{"formula": "Cd2HgTe3", "sg": "I-4m2", "xc": "Stillinger-Weber (force field)", "bulk modulus [GPa]": 43}
{"formula": "WSiO4", "sg": "P4/mmm, #123", "case": "at 5 GPa", "xc": "RPBE", "density of states within about 0.2 eV of the Fermi level [states/eV per atom]": 0.557}
{"formula": "Mg2Br3I", "sg": "P3m1, #156", "case": "+3% uniaxial strain along [11-20]", "xc": "PBE+D3(BJ)", "lattice constant a [Å]": 3.909, "lattice constant c [Å]": 12.70, "density [g/cm³]": 4.030, "mean distance to the nearest neighbour [Å]": 2.701, "shortest distance from I to its first shell of neighbours [Å]": 2.848, "longest distance from I to its first shell of neighbours [Å]": 2.881}
{"formula": "CoNi4Si10", "sg": "R-3m, #166", "case": "-1.5% uniaxial strain along [0001]", "xc": "DFT (PBE)", "density of states within about 0.4 eV of the Fermi level [states/eV per atom]": 0.236, "energy relative to the unstrained cell [meV/atom]": 2.215, "uniaxial stress, positive in tension [GPa]": -3.652}
{"formula": "cubic LaAlO3", "sg": "Pm-3m", "case": "at 9 GPa", "xc": "DFT-LDA", "volume [Å³/atom]": 10, "experiment": "LaAlO3 (Pm-3m) at ambient pressure: volume 11.08 Å³/atom (diffraction)"}
{"formula": "AlVTe4", "case": "freestanding sheet", "xc": "SevenNet-0 (machine-learned potential)", "remark": "doubtful: it relaxed to a cell whose proportions differ from the given one's by over 8%", "formation energy [eV/atom]": -0.4}
{"formula": "cubic BaRuO3", "case": "-1% uniaxial strain along [111]", "xc": "revPBE", "remark": "doubtful", "density of states within about 0.2 eV of the Fermi level [states/eV per atom]": 0.539, "largest spin moment on one atom [μB]": 1.045}
{"formula": "NiSn2O5", "sg": "Cmcm, #63", "xc": "PBE+U", "volume [Å³/atom]": 13}
{"formula": "PbSi11", "sg": "P3m1, #156", "xc": "MACE-MPA-0 (machine-learned potential)", "volume [Å³/atom]": 22}
{"formula": "WReS4", "case": "freestanding sheet", "xc": "r2SCAN meta-GGA", "work function [eV]": 4.2}
{"formula": "LiMgPtSn", "sg": "F-43m, #216", "xc": "PET-MAD-S 1.6 (machine-learned potential)", "lowest optical phonon at the zone centre (negative if imaginary) [cm⁻¹]": 118.2}
{"formula": "4H-ZnS", "xc": "r2SCAN meta-GGA", "mean electron effective mass [m_e]": 0.20, "experiment": "ZnS (hexagonal (C6v)): electron mass 0.28 m_e (single crystal)"}
{"formula": "α-Si3N4", "case": "+1% biaxial strain in the (0001) plane", "xc": "DFT (PBE)", "mean in-plane stress, positive in tension [GPa]": 4.639}
{"formula": "alpha-quartz BeF2", "case": "-0.75% biaxial strain in the (0001) plane", "xc": "DFT (PBEsol)", "volume [Å³/atom]": 11, "experiment": "unstrained BeF2 (P3121): volume 11.21 Å³/atom (100 K, diffraction)"}
{"formula": "cuprite-type Ag2O", "xc": "revPBE+D3(BJ)", "lowest optical phonon at the zone centre (negative if imaginary) [cm⁻¹]": 38.68}
{"formula": "TiNbSi4", "sg": "F222, #22", "case": "+0.5% biaxial strain in the (100) plane", "xc": "DFT (PBEsol)", "longest distance from Nb to its first shell of neighbours [Å]": 2.804, "strain normal to the (100) plane [%]": -0.176}
{"formula": "ZrTaNbN3", "sg": "C2, #5", "xc": "DFT (PBE)", "volume [Å³/atom]": 11}
{"formula": "PbTiO2Se", "sg": "P4/mmm", "case": "on the lattice of PbTiO2S", "xc": "DFT (PBE)", "mean distance to the nearest neighbour [Å]": 2.251, "mean distance from the Se site to its 6 nearest neighbours [Å]": 2.703}
{"formula": "TaAs", "sg": "Fm-3m", "xc": "optB88-vdW", "formation energy [eV/atom]": 0.1}
{"formula": "WPtS4", "sg": "P-6m2, #187", "case": "-2% biaxial strain in the (0001) plane", "xc": "PBE+D3(BJ)", "volume [Å³/atom]": 18}
{"formula": "HfZr2Ni3Al3", "sg": "Amm2, #38", "case": "+1.5% biaxial strain in the (001) plane", "xc": "MACE-MPA-0 (machine-learned potential)", "energy relative to the unstrained cell [meV/atom]": 4.512, "mean in-plane stress, positive in tension [GPa]": 2.949}
{"formula": "Cs2CuYBr6", "sg": "Fm-3m, #225", "xc": "HSE03", "theoretical band gap [eV]": 3.8}
{"formula": "NiAu", "sg": "R-3m, #166", "xc": "EAM (force field)", "volume [Å³/atom]": 14}
{"formula": "Mg2CdZnO4", "sg": "P4/mmm, #123", "xc": "MACE-MPA-0 (machine-learned potential)", "formation energy [eV/atom]": -2.0}
{"formula": "SiGe", "sg": "P63mc, #186", "case": "-1.5% biaxial strain in the (0001) plane", "xc": "Tersoff (force field)", "volume [Å³/atom]": 21}
{"formula": "Ni6MoSi6", "sg": "P6/mmm, #191", "case": "+1.2% biaxial strain in the (0001) plane", "xc": "DFT (PBE)", "theoretical band gap [eV]": 0.0}
{"formula": "FeCoPtNi", "sg": "Pmm2, #25", "case": "+1.6% uniaxial strain along [010], other dimensions held", "xc": "DFT (PBEsol)", "density of states within about 0.2 eV of the Fermi level [states/eV per atom]": 1.024, "mean Fermi velocity [10⁵ m/s]": 2.751, "spin polarisation near the Fermi level [%]": -62.22, "largest spin moment on one atom [μB]": 2.773, "uniaxial stress, positive in tension [GPa]": 4.306}
{"formula": "MoTe2", "case": "freestanding sheet, +3.6% biaxial strain in its plane", "xc": "DFT (PBEsol)", "lowest optical phonon at the zone centre (negative if imaginary) [cm⁻¹]": 115.6}
{"formula": "TaNbN2", "sg": "C2, #5", "case": "-3.6% uniaxial strain along [100], other dimensions held", "xc": "revTPSS", "remark": "doubtful", "mean electron effective mass [m_e]": 0.46}
{"formula": "MgZnGe2O6", "sg": "R3, #146", "xc": "SevenNet-l3i5 (machine-learned potential)", "bulk modulus [GPa]": 161}
{"formula": "Sc2AlBiO6", "sg": "R3, #146", "case": "on the lattice of Sc2TiBiO6", "xc": "DFT (PBEsol)", "mean distance to the nearest neighbour [Å]": 2.034, "mean distance from the Al site to its 6 nearest neighbours [Å]": 1.987}
{"formula": "W2GeSi3", "sg": "Imma, #74", "xc": "SCAN", "density of states within about 0.4 eV of the Fermi level [states/eV per atom]": 0.135}